SnGe [Fmmm], +3% biaxial strain in the (001) plane by DFT (PBE) -> mean atomic volume 24.6 Å³ per atom
Mg2SiGeO6 [R3], +0.5% biaxial strain in the (0001) plane by DFT (LDA) -> mean atomic volume 9.1 Å³ per atom
BiSbTe3 [Cm] by PBE+D3(BJ) -> mean atomic volume 31.8 Å³ per atom
rutile-type O₂Si, P = 2.5 GPa by SevenNet-l3i5 (machine-learned potential) -> mean atomic volume 8.0 Å³ per atom; vs experiment: O2Si (P42/mnm) at ambient pressure: volume = 7.77 Å³/atom (diffraction)
orthorhombic Br₂Cs₄FH [Cmmm] by DFT (PBE) -> mean atomic volume 38.2 Å³ per atom
tetragonal InLi₂Sb [P4/mmm], biaxially strained by +1.6% in the (001) plane by PET-OMat-S (machine-learned potential) -> mean atomic volume 20.8 Å³ per atom
trigonal HfS₄Ti [P3̄m1] by optB88-vdW -> mean atomic volume 20.9 Å³ per atom
tetragonal O₄Sn₃Zn [I4mm], +1% axial strain in the [001] direction by SevenNet-l3i5+D3(BJ) (machine-learned potential) -> mean atomic volume 17.5 Å³ per atom
delta-NTa by DFT (PBEsol) -> mean atomic volume 10.5 Å³ per atom; vs experiment: NTa (P6/mmm): volume = 11.28 Å³/atom (diffraction)
trigonal C₂SiTi [P3m1] by DFT (PBEsol) -> mean atomic volume 11.6 Å³ per atom
monoclinic C₃GeSi₃Sn [Pm], +1.5% axial strain in the [001] direction by DFT (LDA) -> mean atomic volume 13.6 Å³ per atom
monoclinic F₅K₂Mn [C2/m] by PBE+U -> mean atomic volume 16.2 Å³ per atom